Simulation summary

Formula & Symmetry & System & measured & Functional & Remark & Result \\
\hline
NbRh$_3$Al$_2$ & P4/mmm & (001) slab & - & RPA, on RPBE's structures & - & adsorption energy of CO in the RPA -1.52 eV \\
Mg5Au2 & P63/mmc & - & - & r2SCAN & - & net magnetic moment 0.0 μB/atom \\
Zn$_2$InGaO$_5$ & P6$_3$/mmc & - & band gap = 3.23 eV (powder, optical gap) & HSE06 & - & calculated least direct gap 3.06 eV; calculated band gap with spin-orbit coupling 3.05 eV \\
Zr$_2$CSe MAX phase & - & (0001) slab & - & PBEsol & - & surface energy 1.6 J/m2 \\
Pr3NbO7 & Cmcm & - & - & r2SCAN & - & volume 15 Å³/atom \\
AgIn$_2$AsTe$_2$ & I$\bar{4}$m2 & - & - & the study of doping limits (r²SCAN+rVV10, against HSE06's band edges) & - & n-type doping limit below the conduction-band bottom -0.11 eV; p-type doping limit above the valence-band top 0.03 eV \\
stannite-type CZGeS & - & silver on the copper site & - & the study of a defect (r²SCAN, against HSE06's band edges) & - & defect's formation energy in mid-gap, under the growth that favours it 0.35 eV \\
BeHfTe & P4/nmm & - & - & r2SCAN & - & volume 22 Å³/atom \\
pyrochroite manganese dihydroxide & - & - & ordered moment = 4.95 μB (for Mn, at a low temperature) & r²SCAN+U+rVV10 & - & largest atomic moment 4.29 μB; magnetisation 0.00 T; lead of parallel spins over the best other order -3 meV per magnetic atom \\
InAl$_2$N$_3$ & Cmc2$_1$ & - & - & r²SCAN, without spin-orbit coupling, at 300 K & - & density-of-states mass of the electrons 0.28 mₑ; density-of-states mass of the holes 2.11 mₑ \\
CoIrSb$_4$C$_6$O$_6$F$_{26}$ & P1 & - & - & r²SCAN+rVV10 & - & shear modulus 7 GPa; Young's modulus 17 GPa \\
SrCu & P6$_3$/mmc & - & - & r²SCAN+rVV10 & another defect is cheaper & energy of the cheapest swap of two unlike atoms 3.55 eV \\
LiMg$_{14}$AlO$_{16}$ & Pmmm & - & - & r2SCAN & - & energy of the cheapest swap of two unlike atoms -0.34 eV \\
YPd$_5$Al$_2$ & I4/mmm & - & - & r2SCAN & - & bulk modulus 148 GPa \\
Sc$_2$Zr$_3$N$_4$ & C2/m & - & - & r2SCAN & - & shear modulus 127 GPa; Young's modulus 312 GPa \\
CsCl-type LaTl & - & (110) slab & - & r²SCAN+rVV10 & - & surface energy 0.9 J/m2 \\